Calculated properties

PBEsol gives In₂Ba [Imma] a mean atomic volume of 31.2 A^3/atom.

HISS predicts that Pt₃La [Pm3̄m] has a mean atomic volume of 18.5 A^3/atom. When it is measured, the volume is 16.91 Å³/atom (diffraction).